First-principles data

formula, symmetry, system, expt., method, cell volume per atom [Å^3/atom]
Al₃As₂Sb, "P3m1, no. 156", "biaxial ε_∥ = -1.5%, (112̄0) plane", -, PBE+D3, 24.7
ordered Nb₀.₅Ta₀.₅Co, "P4/mmm, no. 123", -, -, SevenNet-0 (machine-learned potential), 14.7
ordered Mg₀.₂₅Zn₀.₇₅Se₀.₅Te₀.₅, "P3m1, no. 156", -, -, PET-OMat-S (machine-learned potential), 27.6
Sn, "Pm3̄m, no. 221", -, "Sn (I41/amd): volume 27.06 Å³/atom (298 K, diffraction)", PET-OMat-S (machine-learned potential), 29.4
ZrHfSiGe, Pmmm, -, -, DFT (PBEsol), 17.9
LaY₃Pt₄Bi₄, "Cm, no. 8", -, -, PET-OMAD-S (machine-learned potential), 25.2
ordered K₀.₅Li₀.₅O₄I, "R3̄m, no. 166", pressurized to 5 GPa, -, DFT (PBE), 14.7
MgAlSe2I, P2/m, -, -, PET-MAD-S 1.6 (machine-learned potential), 27.7
ordered InTe₀.₅Se₀.₂₅S₀.₂₅, "Fmm2, no. 42", "biaxial ε_∥ = +1%, (010) plane", -, PET-OMat-S (machine-learned potential), 31.6
BiGeSbTe₄, "I4̄m2, no. 119", -, -, DFT (PBE), 34.1
h-TiAl₂, -, "biaxial ε_∥ = -0.75%, (001) plane", unstrained TiAl2 (Cmmm): volume 16.09 Å³/atom (diffraction), DFT (PBEsol), 15.4
Ba2SnTiO6, Amm2, -, -, PBE+U, 14.1